DFT results

Task: estimate the GW (G0W0@r2SCAN) result for HfPtSn (space group F-43m).
Answer: computed VBM–CBM gap 1.15 eV

Q: What does DFT (r2SCAN) give for Tc₃B₄C (space group P6̄m2, #187)?
A: The density is 7.91 g/cm^3, the energy of cohesion is 6.75 eV per atom and the density of states at the Fermi energy is 0.228 per eV per atom.

Q: What does r2SCAN, static, by perturbation theory give for SbB₅As₄O₂₀ (space group I4̄, #82)?
A: The max. static d_eff (all polarizations parallel) is 4.21 pm/V and the powder-averaged static SHG coefficient is 3.08 pm/V.

Q: What does evGW0 from PBE give for scheelite-type PbWO₄?
A: The minimum direct band gap (evGW0) is 5.21 eV.
In experiments on it, the optical gap is 4.3 eV (exciton peak from polarized reflectivity).

Task: estimate the HSE06+D3 result for lautite (CuAsS).
Answer: computed minimum direct band gap 0.85 eV and density 5.05 g/cm^3
As measured, CuAsS (lautite, Pna21) has a density of 4.9 g/cm³.

Task: estimate the DFT (PBEsol) result for LaSi (space group Cmcm, #63).
Answer: magnetic moment per atom 0.00 μB/atom

Task: estimate the rev-vdW-DF2 result for InTeI (space group P2₁/c, #14).
Answer: magnetic moment per atom 0.00 μB/atom

Task: estimate the DFT (PBEsol) result for LiAlS4 (space group P21/c) (compare: mixture).
Answer: PBEsol equilibrium volume 16.46 Å³ per atom and E_f (PBEsol) -0.808 eV per atom

Task: estimate the r2SCAN with the coupling to phonons result for NbH (space group Cmme, #67).
Answer: γ (r2SCAN) 1.37 mJ/(mol K²)

Q: What does hybrid DFT (HSE06) give for AgHgTeBr (space group Pbam)?
A: The computed minimum direct band gap is 1.91 eV.

Q: What does linear response in PBEsol give for YCo₂BeSi (space group P4/mmm, #123)?
A: The λ_e-ph is 0.30.

Q: What does HSE06+D3 give for (C₄H₅O₂N₃)(NH₃) (space group P1, #1)?
A: The computed VBM–CBM gap is 3.69 eV.

Q: What does r2SCAN+rVV10 give for Cs2PtC2 (space group P-3m1)?
A: The magnetic moment per atom is 0.00 μB/atom.

Q: What does r2SCAN+rVV10 give for K₅Sb₃ (space group Cmcm, #63)?
A: The cell volume per atom is 39.5 Å³ per atom.

Task: estimate the PBEsol, with HSE06's band energies result for chalcopyrite CuAlS₂ (carriers: electrons).
Answer: acoustic-phonon resistivity share ρ_ac/ρ for electrons (nearest 5%) 5 % and n-type density-of-states effective mass from HSE06 bands 0.50 m₀

Q: What does hybrid DFT (HSE06) give for Ba₂MgF₆ (space group I4/mmm, #139)?
A: The computed VBM–CBM gap is 9.00 eV.

Task: estimate the hybrid DFT (HSE06) result for PbTeI₆ (space group R3̄, #148).
Answer: computed minimum direct band gap 1.50 eV

Task: estimate the hybrid DFT (HSE06) result for Sr₃SiO (space group R3̄c, #167).
Answer: cell volume per atom 25.5 Å³ per atom
Measurements on Sr3SiO (Pnma) find a volume of 25.54 Å³/atom (diffraction).

Q: What does DFT (r2SCAN) give for Ag₂CuTaS₄ (space group P4̄2m, #111)?
A: The density is 4.82 g/cm^3, the energy above the lowest-energy combination of other phases is -6 meV per atom and the energy of cohesion is 4.31 eV per atom.

Task: estimate the DFT (r2SCAN) result for NaYHg2 (space group Fm-3m).
Answer: density 8.91 g/cm^3, energy above the lowest-energy combination of other phases 25 meV per atom, energy of cohesion 1.93 eV per atom and density of states at the Fermi energy 0.63 per eV per atom

Q: What does r2SCAN, from the optical spectrum give for VPt₈ (space group I4/mmm, #139)?
A: The free-carrier plasma frequency ω_p is 5.39 eV.

Q: What does r2SCAN+rVV10 give for covellite CuS (space group P6₃/mmc, #194)?
A: The cell volume per atom is 16.6 Å³ per atom.
In the lab, it shows a volume of 16.96 Å³/atom (295 K, diffraction).

Q: What does r2SCAN+rVV10, from the Fermi surface give for TaPb₇Se₂ (space group P3m1, #156)?
A: The ⟨ħω_p⟩ is 5.62 eV.

Q: What does DFT (r2SCAN) give for LiC (space group Cmcm, #63)?
A: The magnetic moment per atom is 0.00 μB/atom.